Simulation summary

| formula | symmetry | case | functional | remark | result | experiment |
|---|---|---|---|---|---|---|
| monoclinic C1 K1 N5 O2 | Cc | ε_biax = -0.5% in the (001) plane | r2SCAN | - | volume 13.7 Å3/atom | - |
| tetragonal Al1 Mn5 Si2 | I4/mmm | - | rVV10 | - | volume 11.5 Å3/atom | - |
| YMo4Cu3O12 | Im-3 | - | r2SCAN | - | VRH Poisson's ratio 0.357; polycrystalline longitudinal sound velocity 6.968 km/s; transverse wave speed c_T in a polycrystalline solid 3.289 km/s; elastic Debye temperature θ_D 500.2 K | - |
| triclinic C16H10ZnN4O2 | P-1 | under 2 GPa pressure | LAK | - | hole effective mass (harmonic mean over directions) 1.823 m_e | - |
| rhombohedral C6 Nb5 Ta1 | R32 | - | PBEsol | - | electronic density of states near the Fermi level (within about 0.4 eV) 0.425 states/eV per atom | - |
| NaGaW2O8 | P-3m1 | - | MS0 | - | volume 14.5 Å3/atom | - |
| chalcopyrite-type CuPN2 | - | ε_biax = +2.4% in the (001) plane | HSE06 | - | a-axis lattice constant 4.590 angstrom; c-axis length 7.435 angstrom; density 5.195 g/cm3; nearest-neighbor distance averaged over all atoms 1.772 angstrom; minimum distance from Cu to its nearest neighbors 2.161 angstrom; maximum first-shell bond length around copper 2.161 angstrom | unstrained CuPN2 (I-42d): a = 4.503, c = 7.616 Å (powder X-ray diffraction) |
| orthorhombic Co2 Ir1 W1 | Cmcm | - | PBEsol+SOC | - | calculated band gap E_g 0.00 eV | - |
| Ga7AlTeSe7 | P3m1 | at 1 GPa | HSE06+D3 | - | calculated smallest direct gap 1.534 eV | - |
| L12-ordered Au3Cu | - | - | PBEsol | - | mean Fermi speed 8.201 10⁵ m/s; VRH shear modulus G 35.74 GPa; Young's modulus (Voigt–Reuss–Hill average) 100.3 GPa; elastic constant C11 203.1 GPa; elastic constant C12 158.8 GPa; elastic constant C44 49.27 GPa | - |
| orthorhombic Co1 Ni2 | Cmcm | - | MACE-MPA-0 (machine-learned potential) | without LO-TO splitting | highest Γ-point phonon frequency 258 cm^-1 | - |
| trigonal Ir1 Mo2 O6 | P-3m1 | - | SCAN | not the ground state | net spin moment 0.44 μ_B/atom | - |
| cubic Mg1 Nb1 Rh2 | Fm-3m | fixed MgNbFe2 cell | r2SCAN | - | mean Fermi speed 2.948 10⁵ m/s; elastic constant C12 203.4 GPa | - |
| Pb2ErSbO6 | Fm-3m | - | mBEEF | - | E_f -1.90 eV per atom | - |
| monoclinic As2 Bi6 Ge3 Sb1 | C2/m | - | r2SCAN | - | volume 27.4 Å3/atom | - |
| triclinic Br1 Cu2 Ga4 I1 S6 | P1 | under 6 GPa pressure | HSE06 | - | volume 20.2 Å3/atom | - |
| Mg3Sb2O8 | Cmce | - | PBEsol | - | volume 12.0 Å3/atom | - |
| tetragonal Ag1 As1 Cu2 Se4 | I-42m | fixed AgCu2SbSe4 cell | SG4 | - | calculated band gap E_g 0.00 eV | - |
| hexagonal As2 Ba3 Sb1 | P-62m | ε_biax = -2.4% in the (10-10) plane | PBEsol | - | E_strain 6.825 meV per atom; mean in-plane stress (negative in compression) -1.188 GPa | - |
| Nb6NiCu | Pm-3 | - | PBEsol | - | VRH Poisson's ratio 0.314; polycrystalline longitudinal sound velocity 5.828 km/s; transverse wave speed c_T in a polycrystalline solid 3.035 km/s; elastic Debye temperature θ_D 400.8 K | - |
| tetragonal Cu4 Sc1 Zr3 | I4/mmm | I4/mmm chemical order, 42% hetero-pairs | GAM | - | calculated band gap E_g 0.00 eV | - |
| tetragonal Co1 N5 Zr4 | I4/m | FM spin arrangement | r2SCAN | - | volume 11.7 Å3/atom | - |
| hexagonal B2 Ce1 Co3 | P6/mmm | ε_biax = +1% in the (0001) plane | LAK | - | electronic density of states near the Fermi level (within about 0.2 eV) 0.489 states/eV per atom | - |
| tetragonal As1 C1 Hf4 | I41md | - | LDA | doubtful: it includes the strain energy of another functional's geometry | E_f -0.50 eV per atom | - |